{"compound": "Sr2CuSiI", "space_group": "P63/mmc", "method": "r2SCAN+rVV10", "shear modulus μ [GPa]": 27, "Young's modulus [GPa]": 66}
{"compound": "CsNdTe2", "space_group": "R-3m, rhombohedral", "method": "HSE06 hybrid DFT", "remark": "4f levels left out", "computed minimum direct band gap [eV]": 2.63, "computed E_gap with SO coupling [eV]": 1.59}
{"compound": "CsBa4Sr2TiRu4O18", "space_group": "P-3m1", "method": "r2SCAN+rVV10", "shear modulus μ [GPa]": 42, "Young's modulus [GPa]": 107}
{"compound": "ScCr5Te9", "space_group": "P-3, trigonal", "method": "r2SCAN+rVV10", "remark": "the magnetic order is undecided", "magnetization M [μ_B/atom]": 0.41}
{"compound": "CoPdPt2", "space_group": "R3m, rhombohedral", "method": "r2SCAN meta-GGA", "computed E_g [eV]": 0.00}
{"compound": "Y2Ta2O5N2", "space_group": "I4122, tetragonal", "method": "r2SCAN meta-GGA", "atomic volume [A^3/atom]": 12.7}
{"compound": "Fe12GeSi8Te3", "space_group": "P4mm", "system": "(001) surface, slab: large", "method": "RPBE", "RPBE-calculated adsorption energy E_ads for HCOO [eV]": -0.70}
{"compound": "AgBeGaO3", "space_group": "R3m", "system": "(10-14) surface", "method": "r2SCAN meta-GGA", "surface energy γ [J m-2]": 1.19}
{"compound": "Pd2Cu12AgAu9", "space_group": "P4mm, tetragonal", "method": "r2SCAN meta-GGA", "magnetization M [μ_B/atom]": 0.00}
{"compound": "Mn2FeNbO6", "space_group": "R3", "method": "r2SCAN+U+rVV10", "mass density [g/cm3]": 5.32, "signed distance to the hull of all other phases (positive above) [meV per atom]": 32}
{"compound": "CuGeO3", "space_group": "P42/nmc, tetragonal", "method": "r2SCAN+U+rVV10", "heat of formation [eV per atom]": -1.42}
{"compound": "Y2HgMn4Te4O24", "space_group": "P-1, triclinic", "method": "r2SCAN+U", "magnetization M [μ_B/atom]": 0.00}
{"compound": "Ba2SrO3(130)", "space_group": "Immm, orthorhombic", "method": "r2SCAN meta-GGA", "surface energy γ [J m-2]": 0.45}
{"compound": "Ba2OsO6", "space_group": "P-3m1, trigonal", "method": "r2SCAN meta-GGA", "atomic volume [A^3/atom]": 14.3}
{"compound": "BaCaTh2O6", "space_group": "P-3m1, trigonal", "method": "r2SCAN meta-GGA", "magnetization M [μ_B/atom]": 0.00}
{"compound": "Li7Ag5Sc4Sn4O20", "space_group": "C2/m, monoclinic", "method": "r2SCAN+rVV10", "atomic volume [A^3/atom]": 11.7}
{"compound": "BeSnAs2", "space_group": "Pna21", "method": "r2SCAN+rVV10", "B_0 [GPa]": 70}
{"compound": "Sc7ZrAs8", "space_group": "Fm-3m, cubic", "method": "r2SCAN meta-GGA", "magnetization M [μ_B/atom]": 0.00}
{"compound": "Zr5Tl6C4", "space_group": "P-3m1, trigonal", "method": "r2SCAN meta-GGA", "magnetization M [μ_B/atom]": 0.00}
{"compound": "Sr5Ru3H16", "space_group": "R3m, rhombohedral", "system": "gap: HSE06, wavelength: 589, thickness: 500", "method": "r2SCAN with independent particles and HSE06's gap, where absorption reaches 1 per μm", "remark": "0.35 eV above the gap", "E(α = 1 μm⁻¹) [eV]": 2.90}
{"compound": "Mg4Al6O12Se", "space_group": "I-43m, cubic", "method": "r2SCAN meta-GGA", "atomic volume [A^3/atom]": 13.8}
{"compound": "NaFe16Ge7O32", "space_group": "R3m, rhombohedral", "method": "r2SCAN+U", "magnetization M [μ_B/atom]": 0.00}
{"compound": "LiPtPb", "space_group": "F-43m, cubic", "method": "r2SCAN+rVV10", "magnetization M [μ_B/atom]": 0.00}
{"compound": "Hg2GeTe2Se2(121)", "space_group": "C2, monoclinic", "method": "r2SCAN+rVV10", "surface energy γ [J m-2]": 0.42}
{"compound": "Cs2NaGdHF5", "space_group": "Amm2, orthorhombic", "method": "r2SCAN meta-GGA", "heat of formation [eV per atom]": -3.02}
{"compound": "Na2TlVO4", "space_group": "I-42m, tetragonal", "method": "HSE06 hybrid DFT", "computed E_g [eV]": 4.43}
{"compound": "Co4AgSb12", "space_group": "Im-3", "method": "DFT-LDA", "heat of formation [eV per atom]": -0.17}
{"compound": "Ti8NiPt8Ge8", "space_group": "F-43m, cubic", "method": "r2SCAN meta-GGA", "mass density [g/cm3]": 10.10, "E_coh [eV per atom]": 5.63}
{"compound": "KAlTe2", "space_group": "Fdd2, orthorhombic", "method": "r2SCAN+rVV10", "heat of formation [eV per atom]": -0.91}
{"compound": "Ti2Rh5B5", "space_group": "P3m1, trigonal", "method": "r2SCAN meta-GGA", "atomic volume [A^3/atom]": 11.2}
{"compound": "Li2ZrN2", "space_group": "P-3m1", "method": "r2SCAN meta-GGA", "magnetization M [μ_B/atom]": 0.00}
{"compound": "Bi2S3", "space_group": "P63mc, hexagonal", "method": "r2SCAN+rVV10", "atomic volume [A^3/atom]": 26.3, "measured": "Bi2S3 (Pnma): volume 25.11 Å³/atom (diffraction)"}